Calculated properties

| Crystal | Symmetry | Case | Method | Remark | Result | expt. |
|---|---|---|---|---|---|---|
| Mg2O8Pt3 (0001) | R-3m | 4.8 Å film | GGA-PBE | doubtful: it includes the strain energy of another functional's geometry | surface energy 0.78 J/m² | - |
| AsB3N2 (100) | Imm2 | 5.7 Å film | DFT-LDA | - | electron affinity 3.48 eV | - |
| N2NbTa | P-6m2 | - | PET-OMat-S (machine-learned potential) | - | bulk modulus 338 GPa | - |
| HfSTe | P3m1 | - | DFT-LDA | - | formation energy -1.25 eV per atom | - |
| A15 GeMo3 | - | - | r²SCAN | - | density of states within about 0.4 eV of the Fermi level 0.481 states/eV per atom | - |
| GeO4Si (010) | P2_1/c | 6.5 Å film | HSE06@PBE | - | electron affinity 4.99 eV | - |
| B1 PbTe | - | - | GGA-PBEsol | - | volume 33.4 Å³ per atom | volume 33.73 Å³/atom (diffraction) |
| GaAl4P4As | Cm | (010) surface, 5.9 Å film | GGA-PBE | - | surface energy 0.87 J/m² | - |
| Sb2Te3 | - | freestanding sheet | PET-OMat-S+D3(BJ) (machine-learned potential) | - | formation energy 0.03 eV per atom | - |
| Cu2O | Pn-3m | Zn substituting for Cu, 1 in 16 | GGA-PBEsol | - | substitution energy 0.20 eV | - |
| NTa | P6_3/mmc | P_{N} defect, 1 in 18 | SevenNet-l3i5 (machine-learned potential) | - | substitution energy 1.70 eV | - |
| FeNi (11-20) | R-3m | 7.6 Å film | PET-OMat-S (machine-learned potential) | - | surface energy 2.34 J/m² | - |
| AsIn | - | (110)-oriented film, about 9 Å thick | GGA-PBEsol | - | lattice constant a 4.297 Å; lattice constant b 6.077 Å; mean distance to the nearest neighbour 2.619 Å; height between the outermost atoms 7.045 Å | - |
| rocksalt CaS | Fm-3m | - | GGA-PBEsol | - | calculated band gap 2.16 eV | band gap 4.4 eV (indirect) |
| C2SiSn | P3m1 | Bi_{Sn} defect (site 1 of 3), 1 in 9 | GGA-PBEsol | doubtful | net spin moment of the cell 0.124 μB; largest spin moment on one atom 0.013 μB | - |
| FeRh | - | (110)-oriented film, about 10 Å thick, with Zr for the outermost Fe | DFT-LDA | - | work function 3.77 eV | - |
| FeCr2S4 | Fd-3m | neutral Cr vacancy, 28-atom cell, from the pure elements | SevenNet-l3i5 (machine-learned potential) | - | formation energy 2.16 eV | - |
| Pb2Al3GaO8 | P1 | - | GGA-PBEsol | - | energy of mixing from PbGa2O4 and PbAl2O4 in the Ama2 structure 2.683 meV/atom | - |
| Ag | Fm-3m | - | SCC-DFTB (tight binding) | - | volume 19.3 Å³ per atom | volume 17.05 Å³/atom (293 K, diffraction) |
| δ′-NNb | - | Cl_{N} defect, 1 in 18 | GGA-PBEsol | - | substitution energy 5.59 eV | - |
| C15 Au2Bi | - | V_{Bi}^{0} defect, 24-atom cell | GGA-PBE | - | density of states within about 0.4 eV of the Fermi level 0.335 states/eV per atom | - |
| NiPd3 | C2/c | - | EAM (force field) | - | lowest optical phonon at the zone centre (negative if imaginary) 83.29 cm⁻¹ | - |
| CsRbFCl | P4mm | (110) surface, 12.6 Å film | HSE03 | - | calculated smallest direct gap 5.638 eV | - |
| LiFeAs | P4/nmm | (100) surface, 3.7 Å film | GGA-PBEsol | doubtful | surface energy 1.50 J/m² | - |
| Sn3Si8Ge | P31m | - | PET-OMat-S (machine-learned potential) | - | formation energy 0.14 eV per atom | - |
| AgCu3Ta2 | P3m1 | - | r²SCAN | - | density of states within about 0.4 eV of the Fermi level 0.539 states/eV per atom | - |
| As2Ge2Te5 | P-3m1 | Sb_{Te} defect (next to 6 Ge), 1 in 20 | DFT-LDA | doubtful: it includes the strain energy of another functional's geometry | substitution energy 0.49 eV | - |
| AlN2Sc (11-20) | P-6m2 | 5.2 Å film | GGA-PBE | - | ionization potential 3.56 eV | - |
| In3Al2AsSb4 | R3m | - | GGA-PBEsol | doubtful | density of states within about 0.2 eV of the Fermi level 0.030 states/eV per atom | - |
| mohite (Cu2S3Sn) | - | - | mBJ | - | calculated widest gap near the Fermi level 0.716 eV; calculated gap between filled and empty levels 0.060 eV | - |
| Al5As3PSb | Imm2 | - | HSE | - | calculated widest gap near the Fermi level 1.772 eV; calculated gap between filled and empty levels 1.772 eV | - |
| AlGaSb2 | R3m | Zn_{Al} defect, 1 in 7 | GGA-PBEsol | - | lattice constant a 4.318 Å; lattice constant c 21.32 Å; mean distance from the doped site to its 4 nearest neighbours 2.603 Å; change in volume per atom -0.588 % | - |